Simulation summary

At the HSE06 level, Zn7Sn3 in C2/m shows a volume of 20 Å³ per atom. At the SCC-DFTB (tight binding) level, Si in Ia-3 (+1.5% biaxial strain in the (110) plane) shows a volume of 19 Å³ per atom. In experiments on unstrained Si (Ia-3), the volume is 18.26 Å³/atom (diffraction). At the PBEsol level, Ga3GeCN3 in Pm, #6 (at 3 GPa) shows a volume of 11 Å³ per atom. At the EAM (force field) level, MoPd in Pmma shows a volume of 16 Å³ per atom. At the r2SCAN+rVV10 level, Re2N in P63/mmc, #194 shows a volume of 11 Å³ per atom. At the PBEsol level, GaAlSb2 in P2/m, #10 shows a volume of 29 Å³ per atom. At the PET-OMat-S (machine-learned potential) level, LiVCoAl in F-43m, #216 (-2.4% biaxial strain in the (001) plane) shows a volume of 12 Å³ per atom. At the LDA level, HfNi3 in Pm-3m, #221 shows a volume of 12 Å³ per atom. At the PBEsol level, ScYInGa in P4mm shows a volume of 22 Å³ per atom. At the r2SCAN level, ZrV2N in P4/nmm, #129 shows a volume of 13 Å³ per atom. According to PBEsol, lithium stannate in Cmmm, #65 (+2.4% uniaxial strain along [100]) has a volume of 11 Å³ per atom. At the PET-OMat-S (machine-learned potential) level, LiCu2Ni in P4/mmm shows a volume of 11 Å³ per atom.